{"formula": "ZrCu₅", "sg": "F-43m, #216", "xc": "DFT-r2SCAN", "cell volume per atom [A^3/atom]": 13}
{"formula": "Tb3Co7Be2", "sg": "R-3m", "xc": "DFT-r2SCAN", "cell volume per atom [A^3/atom]": 14}
{"formula": "TiS₂", "sg": "P-3m1, #164", "expt.": "volume = 18.96 Å³/atom (diffraction)", "xc": "DFT-r2SCAN", "cell volume per atom [A^3/atom]": 20}
{"formula": "MgRh2Ge2O8", "sg": "Imm2", "xc": "r²SCAN+U", "cell volume per atom [A^3/atom]": 11}